Simulation summary

Compound; Symmetry; Method; Atomic volume [Å^3/atom]; measured
MoTiC2; P-6m2; SevenNet-0 (machine-learned potential); 12; -
gadolinium oxyselenide; P-3m1; PBE; 18; volume = 17.81 Å³/atom (diffraction)
zinc-blende AlAs; F-43m; PBE; 24; volume = 22.67 Å³/atom (diffraction)
Ba2SrSi6; P-3m1; PBEsol; 24; -
ZrSnO4; P21/c; LDA; 11; -
WMoC; P21/c; PBE; 13; -
Na2S; Pnma; PBE; 22; Na2S (Fm-3m): volume = 23.39 Å³/atom (diffraction)
Sr2Au2PBi; Amm2; PBEsol; 26; -
La3YN4; Pm-3m; PET-OMat-S (machine-learned potential); 18; -
Si5C3; P-43m; PBE; 13; -
ordered Hf1.5Ti0.5N; Amm2; PBEsol; 14; -
rock-salt tin arsenide; Fm-3m; SevenNet-0 (machine-learned potential); 25; -